First-principles data

crystal; space group; case; theory; mean atomic volume [Å3/atom]; observed
InAl3BP5; Cm, monoclinic; -; hybrid DFT (HSE06); 19.3; -
Ba2GaNbO6; P4/mmm; -2.4% uniaxial strain along [100]; MACE-MPA-0 (machine-learned potential); 13.7; -
ordered InSb0.5As0.5; P-4m2, tetragonal; +0.5% uniaxial strain along [110]; DFT (LDA); 30.7; -
IrAu7; Fm-3m, cubic; -; optB88-vdW; 17.5; -
ordered MgZnZr0.5Ti0.5Ir; P-4m2, tetragonal; -; DFT-PBEsol; 15.7; -
ZnO; R3m, rhombohedral; -2% biaxial strain in the (10-10) plane; CHGNet 0.3.0 (machine-learned potential); 12.2; unstrained ZnO (P63mc): volume 11.80 Å³/atom (diffraction)
MoCu3; P6_3/mmc, hexagonal; -; MACE-MPA-0 (machine-learned potential); 13.1; -
Ta2Mn; I4/mmm, tetragonal; -; DFT-PBEsol; 15.2; -
Li2MnSnSe4; I-4; +3% biaxial strain in the (110) plane; DFT (r2SCAN); 26.4; -
SrGaSiH; P3m1; +1.2% biaxial strain in the (10-10) plane; rev-vdW-DF2; 18.9; unstrained SrGaSiH (P3m1): volume 19.00 Å³/atom (diffraction)
LuCo; R-3m, rhombohedral; -; DFT-PBEsol; 17.7; -
Ta5Ag3; C2/m, monoclinic; -0.8% biaxial strain in the (010) plane; DFT-PBEsol; 17.1; -
Ga2TaSbO8; Cmmm, orthorhombic; at 6 GPa; DFT-PBEsol; 10.6; -
NaYO2; R-3m, rhombohedral; -; DFT-PBEsol; 13.7; NaYO2 (C2/c): volume 13.62 Å³/atom (diffraction)
CSi3; P-4m2; -; SCAN+rVV10; 14.6; -
D0a NbPt3; -; -; DFT-PBEsol; 15.4; NbPt3 (P21/m): volume 15.35 Å³/atom (diffraction)
In4BPSb4; R3m; -; DFT (r2SCAN); 30.6; -
ordered Zn0.2Cd0.8Se0.4Te0.6; Cm, monoclinic; -; PET-MAD-S 1.6 (machine-learned potential); 31.1; -
SrNi2O3; Cmmm, orthorhombic; -; DFT (r2SCAN); 12.8; -
Fe6PtPd; Cm; -; DFT-PBEsol; 12.4; -
Ge2H8N2; P2_1/c, monoclinic; at 2 GPa; r²SCAN+D3(BJ); 9.4; -
TiCo3Ni5; Imm2, orthorhombic; -; SevenNet-l3i5 (machine-learned potential); 11.2; -
Mn3FeHg2Al2; Fmmm, orthorhombic; -; DFT-PBEsol; 14.4; -
CdZnO2; P3m1; -0.5% uniaxial strain along [1-100]; MACE-MPA-0 (machine-learned potential); 14.6; -
thortveitite-type Sc2Ge2O7; C2/m; -; DFT (r2SCAN); 12.6; -
HfTaNbWSi2; Ama2; -; DFT-PBEsol; 16.0; -
NbW3S7Te; P3m1, trigonal; -; rVV10; 19.8; -
Ag7Zn3; C2/m, monoclinic; -1% biaxial strain in the (001) plane; DFT-PBEsol; 15.7; -
delafossite ScCuO2; R-3m, rhombohedral; +3% biaxial strain in the (11-20) plane; DFT-PBEsol; 13.1; unstrained ScCuO2 (R-3m): volume 12.75 Å³/atom (diffraction)
La3Pt2Ge2; Immm, orthorhombic; -; DFT (r2SCAN); 25.5; -
Ir21B6Sn2; Fm-3m, cubic; -; DFT-PBEsol; 12.9; -
C4H4O2; P2_1, monoclinic; at 0.5 GPa; rVV10; 9.5; C4H4O2 (P21) at ambient pressure: volume 10.67 Å³/atom (226 K, diffraction)